r2SCAN meta-GGA predicts that cubic BaCaHf₂O₆ (space group #225) (fixed BaSrHf₂O₆ cell) has a calculated band gap of 4.22 eV.
HSE06 hybrid DFT gives orthorhombic SrSnZnSb₂ (space group #36) a calculated band gap of 0.00 eV.
HISS gives tetragonal MnPd₃Ni₄ (space group #139) a calculated band gap of 0.00 eV.
HSE03 predicts that tetragonal Rb₂ZnGeSe₄ (space group #121) has a calculated band gap of 2.62 eV.
r2SCAN+rVV10 predicts that orthorhombic MnGeO₂ (space group #36) (+2% (010) biaxial strain, out-of-plane dimension fixed) has a calculated band gap of 1.23 eV.
r2SCAN+rVV10 gives trigonal ordered Al₀.₇₅Ga₀.₂₅N (space group #156) a calculated band gap of 3.87 eV. Experimentally, Al0.75Ga0.25N (alloy, wurtzite, P63mc) has a band gap of 5.25 eV (film, 300 K, deep-UV photoluminescence).
HLE16 gives monoclinic GaBr₂I (space group #12) (at 6 gigapascals) a calculated band gap of 2.95 eV.
HSE06 hybrid DFT predicts that monoclinic InAl₂P₃ (space group #12) has a calculated band gap of 1.20 eV.